Calculated properties

formula & space group & case & theory & remark & result & expt. \\
\hline
Bi2FeAlO6 & R3 & -1.5% uniaxial strain along [0001] & MACE-MPA-0 (machine-learned potential) & not the ground state & strain energy E$_s$ 1.350 meV per atom; axial stress under uniaxial loading (tensile positive) -2.326 GPa & - \\
orthorhombic WMo$_2$ & Fmmm & +1% uniaxial strain along [010] & DFT (PBE) & - & density of electronic states g(E) within roughly 0.2 eV on either side of the Fermi level 0.581 states/eV per atom; strain energy E$_s$ 1.420 meV per atom; axial stress under uniaxial loading (tensile positive) 2.984 GPa & - \\
matlockite (PbFCl) & P4/nmm & -3% uniaxial strain along [001] & DFT (PBEsol) & - & static ε$_r$ 38.8 & - \\
BiVTe4 & P-6m2 & - & PBE+D3(BJ) & - & density of electronic states g(E) within roughly 0.2 eV on either side of the Fermi level 0.582 states/eV per atom; spin polarization around the Fermi energy -25.32 %; maximum atom-resolved spin moment 0.878 Bohr magnetons & - \\
cubic Al$_4$N$_3$P & P$\bar{4}$3m & - & PET-OMAD-S (machine-learned potential) & - & compression modulus 158 GPa & - \\
NaLaTi2Se6 & P4/mmm & - & DFT (PBEsol) & - & formation energy per atom -1.16 eV per atom & - \\
hexagonal SnSSe & P6$_3$mc & -0.75% biaxial strain in the (0001) plane & PBE0@PBE & - & calculated electronic band gap 1.94 eV & SnSSe (alloy, P-3m1): band gap = 1.59 eV (nanostructure, diffuse reflectance) \\
hexagonal SnFe$_3$Ge$_2$ & P$\bar{6}$m2 & spins ferromagnetic & DFT (PBE) & - & density of electronic states g(E) within roughly 0.4 eV on either side of the Fermi level 0.802 states/eV per atom; spin polarization around the Fermi energy -45.31 %; maximum atom-resolved spin moment 1.502 Bohr magnetons & - \\
monoclinic SnWO$_5$ & Pm & at 12 GPa & DFT (PBE) & - & cell length a 3.698 Å; b 3.733 Å; c lattice constant 6.406 Å; density 7.190 g/cc; mean nearest-neighbor separation 1.894 Å & - \\
monoclinic YInGa$_2$O$_6$ & Cm & +1.2% uniaxial strain along [100] & DFT (PBE) & - & CBM effective mass 0.27 m_e & - \\
NbNi3 & Pmmn & -0.75% biaxial strain in the (001) plane & DFT (PBEsol) & - & longest Ni–neighbour distance in the first coordination sphere 2.690 Å; strain along the (001) plane normal 0.695 % & - \\
orthorhombic W$_2$SiGe$_3$ & Amm2 & - & RPBE & - & cell volume per atom 15.4 Å^3/atom & - \\
trigonal Ga$_3$Al$_3$P$_2$As$_4$ & P3m1 & +2.25% shear strain between [1-100] and [0001] & HSE06@PBE & - & calculated minimum direct energy gap 1.785 eV & - \\
GeSe & - & nanosheet & DFT-LDA & - & cell length a 3.910 Å; b 4.018 Å; mean nearest-neighbor separation 2.490 Å; thickness between the outermost atoms 2.622 Å; smallest first-neighbour distance of germanium 2.490 Å; longest Ge–neighbour distance in the first coordination sphere 2.645 Å & - \\
orthorhombic Li$_4$PbSiP$_4$ & Amm2 & - & DFT (PBEsol) & - & cell volume per atom 18.4 Å^3/atom & - \\
14H-SiC & P3m1 & -1.5% biaxial strain in the (10-10) plane & DFT (PBEsol) & - & calculated minimum direct energy gap 2.736 eV & unstrained SiC (3C, F-43m): smallest direct gap = 5.8 eV (X5v-X1c critical point transition, assigned with band calculation, reflectivity) \\
TiPtS$_3$Se & - & nanosheet, on the lattice of SnPtS3Se & HSE03 & doubtful & EA 5.30 eV & - \\
Tl2In2IClBr2 & P4mm & -3.6% uniaxial strain along [110] & LAK & - & calculated electronic band gap 1.91 eV & - \\
tetragonal TaAs$_2$ & I4/mmm & - & DFT-LDA & - & density of electronic states g(E) within roughly 0.2 eV on either side of the Fermi level 0.441 states/eV per atom; avg. Fermi velocity v$_F$ 8.983 10⁵ m/s & - \\
tetragonal Co$_2$Ni$_3$Si$_{10}$ & I4/mmm & at 6 GPa & WC & - & cell volume per atom 12.4 Å^3/atom & - \\
orthorhombic MgY$_2$NiLi & Cmmm & - & PET-OMat-S (machine-learned potential) & - & compression modulus 37 GPa & - \\
monoclinic PdPtGeSi & Pm & +0.5% biaxial strain in the (001) plane & DFT (PBEsol) & - & cell length a 5.718 Å; b 3.582 Å; c lattice constant 6.041 Å; density 10.80 g/cc; mean nearest-neighbor separation 2.463 Å; smallest first-neighbour distance of silicon 2.410 Å & - \\
AgBiPCl & Pmn21 & +0.75% uniaxial strain along [100] & PBE+D3(BJ) & - & cell volume per atom 23.2 Å^3/atom & - \\
monoclinic SrNb$_2$C$_2$ & P2/m & -3% biaxial strain in the (001) plane & DFT (PBEsol) & - & cell volume per atom 16.4 Å^3/atom & - \\